DFT results

When a 2D form of AlSe (constrained to the GaSe lattice) is calculated with PBE0@PBE, the calculated band gap is 3.33 eV.
When monoclinic Mg₂GeSiO₆ (Cc, #9) (+1.2% equibiaxial strain in (010)) is calculated with rigid-ion Morse (force field), the mean in-plane stress, positive in tension is 2.146 GPa.
When Ba2ZrTiO6 (P4/mmm) (+3% uniaxial strain along [110], other dimensions held) is calculated with revTPSS, the energy relative to the unstrained cell is 10.34 meV/atom and the uniaxial stress, positive in tension is 8.277 GPa.
We ran optB88-vdW on monoclinic AuAg₇InSn (Pm, #6) and found that its density of states within about 0.2 eV of the Fermi level is 0.308 states/eV per atom.
When PtNiGe2 (Pmc21) is calculated with DFT (PBE), the density of states within about 0.2 eV of the Fermi level is 0.285 states/eV per atom.
In experiments on NbN (Fm-3m), the volume is 10.47 Å³/atom (diffraction). We ran DFT (PBE) on zinc-blende NbN (F4̄3m, #216) and found that its volume is 13.5 Å³ per atom.
We ran DFT (PBE) on tetragonal Sn₃Se₂Te (I4/mmm, #139) (+2% equibiaxial strain in (100)) and found that its calculated band gap is 0.00 eV.
We ran LAK on Sc2Ni2Sn (P4/mbm) (+1.5% uniaxial strain along [001]) and found that its calculated band gap is 0.00 eV.